Calculations on Au3Ag (space group Pmm2) with EAM (force field) yield a volume of 16.9 Å³/atom.

With SevenNet-l3i5 (machine-learned potential), we obtain for GaNi$_2$Zn (space group No. 123) (remark: doubtful: it relaxed to a cell whose proportions differ from the given one's by over 8%) an elastic constant C44 of 57.54 GPa and a Poisson's ratio (Hill average) of 0.379.

Calculations on InTlAg$_2$I$_4$ (space group No. 10) (on the lattice of Na2TlInI4) with PBEsol yield a lowest optical phonon at the zone centre (negative if imaginary) of -27.96 cm⁻¹, a mean electronic relative permittivity of 7.178 and a long-wavelength refractive index (mean over directions) of 2.679.

With r2SCAN, we obtain for Hf$_2$CN (space group No. 58) a density of states within about 0.2 eV of the Fermi level of 0.273 states/eV per atom.

With PBEsol, we obtain for PdZr$_2$N (space group No. 166) (on the lattice of Ti2PdN) a density of states within about 0.2 eV of the Fermi level of 0.519 states/eV per atom, a mean Fermi velocity of 4.238 10⁵ m/s, a Drude plasma energy (mean over directions) of 4.943 eV, a Drude plasma energy (in the basal plane) of 5.617 eV, a resistivity times mean free path, ρλ (mean over directions) of 9.892 10⁻¹⁶ Ω m² and a resistivity times mean free path, ρλ (in the basal plane) of 7.732 10⁻¹⁶ Ω m².

Calculations on In4GaAsSb4 (space group R3m) with revTPSS yield a density of states within about 0.2 eV of the Fermi level of 0.045 states/eV per atom.

With PBEsol, we obtain for Ga$_3$In$_3$Lu$_2$N$_8$ (space group No. 156) a bulk modulus of 145 GPa.

With LDA, we obtain for Zn$_2$HgCa$_3$Te$_6$ (space group No. 156) a hole mass (harmonic mean over directions) of 0.201 m_e.

With PBEsol, we obtain for Ni$_2$ZnCa$_2$ (space group No. 71) (+0.8% biaxial strain in the (100) plane) a volume of 18.6 Å³/atom.

With B3PW91, we obtain for HfSiO$_4$ (space group No. 141) a volume of 10.7 Å³/atom. As measured, HfSiO4 (I41/amd) has a volume of 10.73 Å³/atom (diffraction).

Calculations on Ga7As4Sb3 (space group R3m) with r2SCAN yield a formation energy of -0.32 eV/atom.

Calculations on SnHfMg$_4$O$_8$ (space group No. 216) with r2SCAN yield a mean electron effective mass of 0.36 m_e.